trigonal ordered Cd₀.₅Zn₀.₅S in P3m1 by PBE+D3(BJ) => calculated Eg (direct) 1.411 eV
rhombohedral tungsten monocarbide in R3m, -2.4% biaxial strain in the (0001) plane by vdW-DF-C09 => mean atomic volume 10.1 Å³/atom [experiment: unstrained WC (P-6m2): volume = 10.32 Å³/atom (diffraction)]
monoclinic InAl₅P₆ in Cm by PET-OMAD-S (machine-learned potential) => heat of formation -0.50 eV/atom
tetragonal ordered Cd₀.₅Zn₀.₅O in P4̄m2, +1.5% uniaxial strain along [100] by r2SCAN+rVV10 => mean atomic volume 13.9 Å³/atom